DFT results

RPBE run on orthorhombic ZnSb finished: effective isotropic shear modulus μ = 26.0 GPa, effective isotropic Young modulus Y = 64.6 GPa, isotropic transverse contraction ratio = 0.240, elastic constant C11 = 70.5 GPa, elastic constant C12 = 25.7 GPa, elastic constant C13 = 24.8 GPa [expt.: shear modulus = 32.2 GPa (at 300 K, from ultrasonic elastic constants), Young's modulus = 80.6 GPa (single crystal, 300 K, Hill average of ultrasonic elastic constants), Poisson's ratio = 0.253 (single crystal, 300 K, Hill average of ultrasonic elastic constants)]
vdW-DF3-opt2 run on cubic KTaO₃ finished: effective isotropic shear modulus μ = 128 GPa, effective isotropic Young modulus Y = 317 GPa, isotropic transverse contraction ratio = 0.236, elastic constant C11 = 447 GPa, elastic constant C12 = 77.5 GPa, elastic constant C13 = 77.5 GPa [expt.: shear modulus = 124 GPa, Young's modulus = 316 GPa, Poisson's ratio = 0.27, C11 = 431 GPa (cubic, single crystal, 298 K), C12 = 102.7 GPa (cubic perovskite, single crystal, Brillouin scattering)]
B3LYP run on MgAgAs-type HfNiSn finished: effective isotropic shear modulus μ = 77.9 GPa, effective isotropic Young modulus Y = 194 GPa, isotropic transverse contraction ratio = 0.244, elastic constant C11 = 235 GPa, elastic constant C12 = 72.2 GPa, elastic constant C13 = 72.2 GPa [expt.: shear modulus = 65.9 GPa (half-Heusler, isotropic polycrystal, printed as c44, RUS), Young's modulus = 161.1 GPa (half-Heusler, polycrystal, hot-pressed, RUS), Poisson's ratio = 0.223 (half-Heusler, polycrystal, hot-pressed)]
r2SCAN+D3 run on Ti2CS [P63/mmc] finished: effective isotropic shear modulus μ = 147 GPa, effective isotropic Young modulus Y = 353 GPa, isotropic transverse contraction ratio = 0.200, elastic constant C11 = 364 GPa, elastic constant C12 = 105 GPa, elastic constant C13 = 110 GPa [expt.: shear modulus = 125 GPa (hexagonal 211 MAX phase, ceramic, 300 K, ultrasonic echo-pulse), Young's modulus = 292 GPa (hexagonal MAX phase, polycrystal, 298 K, sound velocities), Poisson's ratio = 0.16 (211 MAX phase)]
BLYP run on rock-salt YSb [Fm-3m] finished: effective isotropic shear modulus μ = 34.8 GPa, effective isotropic Young modulus Y = 86.1 GPa, isotropic transverse contraction ratio = 0.238, elastic constant C11 = 125 GPa, elastic constant C12 = 19.7 GPa, elastic constant C13 = 19.7 GPa
PBE0 run on CsCl-type CsI finished: effective isotropic shear modulus μ = 5.99 GPa, effective isotropic Young modulus Y = 15.0 GPa, isotropic transverse contraction ratio = 0.252, elastic constant C11 = 21.9 GPa, elastic constant C12 = 4.2 GPa, elastic constant C13 = 4.2 GPa [expt.: shear modulus = 7.4 GPa (298 K, Hill average of single-crystal elastic constants, ultrasonic), Young's modulus = 18 GPa (cubic, polycrystal, 293 K), Poisson's ratio = 0.255 (CsCl type, 286 K, Hill average from single-crystal constants, ultrasonic pulse), C11 = 24.5 GPa (single crystal, 293 K, ultrasonic), C12 = 6.7 GPa (CsCl type, single crystal, 298 K)]
r2SCAN+rVV10 run on α-Mg₂SiO₄ finished: effective isotropic shear modulus μ = 85.7 GPa, effective isotropic Young modulus Y = 212 GPa, isotropic transverse contraction ratio = 0.238, elastic constant C11 = 210 GPa, elastic constant C12 = 75.6 GPa, elastic constant C13 = 72.1 GPa [expt.: shear modulus = 81 GPa (α (olivine), 300 K), Young's modulus = 201.39 GPa (forsterite), Poisson's ratio = 0.239 (orthorhombic, polycrystal, 293 K, isotropic average from single-crystal data)]
r2SCAN+rVV10 run on Li₂GeO₃ [No. 36] finished: effective isotropic shear modulus μ = 44.7 GPa, effective isotropic Young modulus Y = 113 GPa, isotropic transverse contraction ratio = 0.261, elastic constant C11 = 137 GPa, elastic constant C12 = 50.6 GPa, elastic constant C13 = 52.4 GPa